Task: estimate the vdW-DF2 result for NiAuPb2 intermetallic (space group No. 164) (-3.6% biaxial strain in the (10-10) plane).
Answer: lowest Γ-point phonon frequency excluding acoustic modes (imaginary reported as negative) 44.24 1/cm

Q: What does OFR2 give for lutetium rhodium platinum boride (LuRh2PtB) (space group No. 123)?
A: The atomic volume is 14 A^3/atom.

Task: estimate the PBEsol result for AgMgBi intermetallic (space group No. 12).
Answer: atomic volume 24 A^3/atom

Q: What does HSE06 give for tantalum aluminum gallium germanide (Ta8AlGaGe2) (space group No. 89)?
A: The polycrystalline P-wave velocity is 5.213 km s⁻¹, the polycrystalline transverse sound velocity is 3.002 km s⁻¹ and the elastic Debye temperature θ_D is 387.7 K.

Q: What does OFR2 give for TiSiC2 (space group P3m1)?
A: The ΔH_f is -0.2 eV/atom.

Q: What does PBEsol give for Sc3O (space group P6322)?
A: The ΔH_f is -1.5 eV/atom.

Q: What does PET-OMat-S (machine-learned potential) give for Ge3N4 (space group I-43d)?
A: The isotropic average of the lattice thermal conductivity tensor at 300 K is 64.38 W/mK and the isotopically pure lattice thermal conductivity κ_pure at 300 K, averaged over x, y and z is 74.03 W/mK.

Q: What does PET-MAD-S 1.6 (machine-learned potential) give for W4PdSi5 (space group P4/mmm) (remark: without LO-TO splitting)?
A: The highest-frequency Γ mode without LO–TO splitting is 308 1/cm.

Q: What does N12 give for copper magnesium platinum antimonide (CuMgPtSb) (space group No. 216)?
A: The density of states within about 0.2 eV of the Fermi energy is 0.261 states/eV per atom and the average band velocity magnitude at E_F is 5.862 10⁵ m/s.

In the lab, unstrained Lu (P63/mmc) shows a resistivity of 58.2 μΩ cm (polycrystal, 295 K, handbook value).
Task: estimate the PBEsol result for Lu (space group P63/mmc) (+1% biaxial strain in the (11-20) plane).
Answer: ρ(300 K) 39 μΩ cm

Task: estimate the HSE06 result for TiPSe (space group No. 71) (remark: without LO-TO splitting).
Answer: highest-frequency Γ mode without LO–TO splitting 427 1/cm

Q: What does PBEsol give for NiRhCu8 intermetallic (space group No. 10)?
A: The lowest Γ-point phonon frequency excluding acoustic modes (imaginary reported as negative) is 66.68 1/cm.

Q: What does MACE-MPA-0 (machine-learned potential) give for ZnBaTe2O7 (space group No. 40) (-3% biaxial strain in the (001) plane, other dimensions held)?
A: The lowest Γ-point phonon frequency excluding acoustic modes (imaginary reported as negative) is 28.70 1/cm.

Task: estimate the optB88-vdW result for TaZrHf2Se2Te6 (space group No. 1).
Answer: ΔH_f -0.9 eV/atom

Q: What does HSE12s give for BaSrMg (space group Imma) (on the lattice of BaCaMg)?
A: The theoretical VBM–CBM gap is 0.0 eV.

Task: estimate the PBEsol result for Si5Ge3 (space group P1).
Answer: atomic volume 19 A^3/atom

Q: What does HSEsol give for Al2ZrSr2BaO9 (space group No. 164)?
A: The atomic volume is 12 A^3/atom.

Task: estimate the RPA@r2SCAN result for Mg2Ru3In (space group Cmmm) (remark: doubtful: it includes the strain energy of another functional's geometry).
Answer: ΔH_f 0.2 eV/atom

Q: What does HSE06+D3(BJ) give for SnKFI2 (space group No. 11) (remark: without LO-TO splitting)?
A: The highest-frequency Γ mode without LO–TO splitting is 409 1/cm.

Task: estimate the AM05 result for scheelite zirconium orthogermanate (remark: doubtful: it includes the strain energy of another functional's geometry).
Answer: ΔH_f -2.5 eV/atom

Task: estimate the LDA result for PbSn4Se5 (space group R-3m).
Answer: ΔH_f -0.5 eV/atom

Task: estimate the PET-OMAD-S (machine-learned potential) result for Be2BaPAs (space group No. 107).
Answer: bulk modulus B_0 62 GPa

Task: estimate the LDA result for ZnPt2In intermetallic (space group No. 25).
Answer: lowest Γ-point phonon frequency excluding acoustic modes (imaginary reported as negative) 50.72 1/cm

Q: What does HSE06 give for Ir2ZnGa intermetallic (space group No. 123) (remark: doubtful)?
A: The average band velocity magnitude at E_F is 11.64 10⁵ m/s.

Q: What does PBEsol give for AgAsSe (space group No. 62)?
A: The G_Hill is 11.13 GPa, the aggregate Young's modulus Y (VRH) is 31.23 GPa, the Poisson's ratio (Voigt–Reuss–Hill average) is 0.403, the polycrystalline P-wave velocity is 3.430 km s⁻¹, the polycrystalline transverse sound velocity is 1.383 km s⁻¹ and the elastic Debye temperature θ_D is 159.7 K.

Task: estimate the HISS result for Hf4Ge4SeS3 (space group No. 107) (remark: doubtful).
Answer: theoretical VBM–CBM gap 0.3 eV

Q: What does HSE06 give for cesium gold iodide (Cs3AuI2) (space group No. 139)?
A: The bulk modulus B_0 is 8 GPa.

Q: What does r2SCAN give for potassium thorium tin selenide (K2ThSnSe4) (space group No. 10)?
A: The electron effective mass m* is 0.89 mₑ.

Task: estimate the optB86b-vdW result for CoAuIn3 intermetallic (space group No. 156) (at 9 GPa).
Answer: density of states within about 0.2 eV of the Fermi energy 0.326 states/eV per atom

Task: estimate the PBEsol result for Zr2P2O (space group C2/m) (-3% biaxial strain in the (100) plane, other dimensions held).
Answer: lowest Γ-point phonon frequency excluding acoustic modes (imaginary reported as negative) 114.3 1/cm

Q: What does rVV10 give for NiRe2O8 (space group P-3m1) (+3% biaxial strain in the (0001) plane, other dimensions held) (remark: without LO-TO splitting)?
A: The highest-frequency Γ mode without LO–TO splitting is 960 1/cm.

Task: estimate the r2SCAN result for KLi2Ag2NBr2 (space group R-3m).
Answer: atomic volume 20 A^3/atom